First-principles data

According to SevenNet-l3i5+D3(BJ) (machine-learned potential), AgAuS (P2₁/m, no. 11) (biaxially strained by -1% in the (100) plane) (remark: without LO-TO splitting) has a highest zone-center phonon of 320 cm-1.

At the PBEsol level, L10 IrTa (remark: without LO-TO splitting) shows a highest zone-center phonon of 179 cm-1.

According to r2SCAN, AsBePSn (I2₁2₁2₁, no. 24) (remark: without LO-TO splitting) has a highest zone-center phonon of 541 cm-1.

According to PBEsol, CaYRh2 (P4/mmm) (remark: without LO-TO splitting) has a highest zone-center phonon of 247 cm-1.

According to PET-OMat-S (machine-learned potential), Cu₂GeHgS₂Te₂ (C2, no. 5) (biaxially strained by +2% in the (010) plane) (remark: without LO-TO splitting) has a highest zone-center phonon of 298 cm-1.

According to r2SCAN, AlGaIn₂Se₄ (C2, no. 5) (biaxially strained by +4.5% in the (001) plane) (remark: without LO-TO splitting) has a highest zone-center phonon of 363 cm-1.

At the HSE06 level, ordered AlP₀.₆₂₅Sb₀.₃₇₅ (Pm, no. 6) (biaxially strained by +2.25% in the (010) plane) (remark: without LO-TO splitting) shows a highest zone-center phonon of 436 cm-1.

At the HSE06 level, Ag₃PSe₄ (Pmn2₁, no. 31) (remark: without LO-TO splitting) shows a highest zone-center phonon of 434 cm-1.

According to PBEsol, ordered Cd₀.₅Zn₀.₅S (P3m1, no. 156) (biaxially strained by +1% in the (0001) plane) (remark: without LO-TO splitting) has a highest zone-center phonon of 322 cm-1.

At the r2SCAN level, AlSi₂Y₂ (Immm, no. 71) (remark: without LO-TO splitting) shows a highest zone-center phonon of 364 cm-1.

According to PBEsol, AuCuTa (P6̄m2, no. 187) (remark: without LO-TO splitting) has a highest zone-center phonon of 228 cm-1.

According to r²SCAN+D3(BJ), Br₃HgLi (C2/m, no. 12) (remark: without LO-TO splitting) has a highest zone-center phonon of 281 cm-1.

According to r2SCAN, Ba₅O₂Se₄Sr (C2/m, no. 12) (remark: without LO-TO splitting) has a highest zone-center phonon of 288 cm-1.

According to PET-OMAD-S (machine-learned potential), Pd₄Sb₄Zr₃ (I4̄2m, no. 121) (remark: without LO-TO splitting) has a highest zone-center phonon of 217 cm-1.

At the r2SCAN level, B₄WZr (Immm, no. 71) (remark: without LO-TO splitting) shows a highest zone-center phonon of 852 cm-1.

According to PBEsol, Ag4SiGeTe6 (Cm) (remark: without LO-TO splitting) has a highest zone-center phonon of 345 cm-1.

According to MACE-MPA-0 (machine-learned potential), Pd2Cd3 (P-3m1) (remark: without LO-TO splitting) has a highest zone-center phonon of 157 cm-1.

According to SevenNet-0 (machine-learned potential), VRuCoSi3 (R3m) (-1% biaxial strain in the (0001) plane) (remark: without LO-TO splitting) has a highest zone-center phonon of 315 cm-1.

According to HSE06, CuPd₃ (I4/mmm, no. 139) (remark: without LO-TO splitting) has a highest zone-center phonon of 220 cm-1.

At the optB88-vdW level, rock salt InN (Fm3̄m, no. 225) (biaxially strained by -0.8% in the (110) plane) (remark: without LO-TO splitting) shows a highest zone-center phonon of 266 cm-1. In the lab, InN (F-43m) shows a highest zone-centre phonon of 457 cm⁻¹ (film, Raman scattering).

According to r2SCAN, Sc2S (P-3m1) (remark: without LO-TO splitting) has a highest zone-center phonon of 335 cm-1.

At the LDA level, AgGa₂LiS₄ (I4̄2m, no. 121) (remark: without LO-TO splitting) shows a highest zone-center phonon of 453 cm-1.

According to PBEsol, Al₃As₃GaSb (Cm, no. 8) (remark: without LO-TO splitting) has a highest zone-center phonon of 355 cm-1.

At the LDA level, RaInO6I (P312) (remark: without LO-TO splitting) shows a highest zone-center phonon of 685 cm-1.

At the r2SCAN level, SiO2 (I-42d) (+3% uniaxial strain along [110], other dimensions held) (remark: without LO-TO splitting) shows a highest zone-center phonon of 1141 cm-1. Experiment gives unstrained SiO2 (P42/mnm) a highest zone-centre phonon of 966.2 cm⁻¹ (Raman).

At the r2SCAN level, PdTa₂ (P4/nmm, no. 129) (+2.25% shear deformation between [001] and [100]) (remark: without LO-TO splitting) shows a highest zone-center phonon of 192 cm-1.

According to PBEsol, CCsFO₃Pb (P6̄m2, no. 187) (biaxially strained by +0.5% in the (0001) plane) (remark: without LO-TO splitting) has a highest zone-center phonon of 1409 cm-1. In the lab, unstrained CCsFO3Pb (P-6m2) shows a highest zone-centre phonon of 1407 cm⁻¹ (vibrational spectroscopy).

At the SevenNet-0 (machine-learned potential) level, Ti2MoZn3 (P4/mmm) (remark: without LO-TO splitting) shows a highest zone-center phonon of 263 cm-1.

According to r2SCAN, ordered Sn₀.₈₇₅Si₀.₁₂₅ (R3m, no. 160) (remark: without LO-TO splitting) has a highest zone-center phonon of 324 cm-1.

At the r2SCAN level, MgO₃Sn (Pnma, no. 62) (remark: without LO-TO splitting) shows a highest zone-center phonon of 720 cm-1.

According to HSE06, NiRh₅ (P4/mmm, no. 123) (+2% [001] uniaxial strain, lateral dimensions fixed) (remark: without LO-TO splitting) has a highest zone-center phonon of 256 cm-1.

According to r2SCAN, MgCdHg2Se4 (I-42m) (+1.6% uniaxial strain along [100]) (remark: without LO-TO splitting) has a highest zone-center phonon of 274 cm-1.